Computed values

Task: estimate the DFT-r2SCAN result for CuFeSc2O5 (space group P-6m2).
Answer: bulk modulus 174 GPa

Q: What does DFT-r2SCAN give for Ni2FeSn (space group Fm-3m)?
A: The bulk modulus is 168 GPa.

Q: What does r²SCAN+U give for Mn3V2O8 (space group Cmce)?
A: The bulk modulus is 113 GPa.
In experiments on it, the bulk modulus is 116 GPa (high-pressure XRD to 12 GPa).

Task: estimate the DFT-r2SCAN result for Nb2V5MnSiB4 (space group I4cm).
Answer: bulk modulus 252 GPa

Task: estimate the DFT-r2SCAN result for Cu15O12(AsO4)2 (space group P-1).
Answer: bulk modulus 150 GPa

Q: What does DFT-r2SCAN give for CoGa3 (space group P42/mnm)?
A: The bulk modulus is 114 GPa.

Task: estimate the r²SCAN+U result for Nb2MoO6 (space group P2/c).
Answer: bulk modulus 187 GPa

Q: What does DFT-r2SCAN give for rock-salt CaO (space group Fm-3m)?
A: The bulk modulus is 117 GPa.
Measurements on it find a bulk modulus of 112.5 GPa (adiabatic).